DFT results

According to HSE12, a freestanding sheet of GeGaSbSe (P3m1) (1-layer slab) has a calculated minimum vertical band gap of 1.544 eV and a hole eff. mass (directional harmonic avg.) of 0.139 m_e.

According to r²SCAN, a freestanding sheet of PtSSe (Cm) (2-layer stack) has a calculated minimum vertical band gap of 1.101 eV.

As measured, bulk CdSe (hexagonal, P63mc) has a band gap of 1.7 eV. At the LDA level, a cadmium selenide(001) slab (P42/mnm) (10.8 Å thick film) shows a calculated minimum vertical band gap of 1.012 eV.

At the HISS+SOC level, a SrAgTaS4(001) slab (P21/m) (7.7 Å thick film) shows a calculated minimum vertical band gap of 3.475 eV.

At the evGW0@r2SCAN level, HfSiC2 (Pmc21) shows a calculated minimum vertical band gap of 0.996 eV.

Experimentally, bulk AgGaTe2 (I-42d) has a band gap of 1.36 eV. According to BEEF-vdW, the (100) surface of AgGaTe2 (P21/c) (7.6 Å film) has a calculated minimum vertical band gap of 1.547 eV.

At the HSE06 level, an ordered Mg0.4Zn0.6Te(100) slab (I-4m2) (6.6 Å thick film) shows a calculated minimum vertical band gap of 2.551 eV.

At the vdW-DF2 level, a (010)-oriented film of BeZnSe2 (t_film ≈ 8 Å, surface ∥ parent {110}_cubic, outermost Se → Te) shows a calculated minimum vertical band gap of 0.881 eV.

According to HSEsol, ZnSeF (C2) has a calculated minimum vertical band gap of 2.910 eV.

According to HSE06, an ordered Cd0.6Hg0.4Se0.2Te0.8(11-20) slab (R3m) (4.5 Å thick film) has a calculated minimum vertical band gap of 2.381 eV.

At the HSE06 level, a Rb2TeAt6(101) slab (I4/m) (6.7 Å thick film) shows a calculated minimum vertical band gap of 2.129 eV.

According to r²SCAN, an ordered Mg0.5Zn0.5Se(100) slab (Pmn21) (4.1 Å thick film) has a calculated minimum vertical band gap of 3.330 eV.

According to HISS, a Mg2Pb2SnS5(11-20) slab (R3m) (5.9 Å thick film) has a calculated minimum vertical band gap of 1.527 eV.

According to HSE12, a barium zinc oxysulfide(11-20) slab (P3m1) (4.0 Å thick film) has a calculated minimum vertical band gap of 3.956 eV.

According to HSE06, a zinc metagermanate(100) slab (Pnma) (5.1 Å thick film) has a calculated minimum vertical band gap of 3.258 eV.

At the r²SCAN level, CaAg2GeS4 (I222) shows a calculated minimum vertical band gap of 0.904 eV.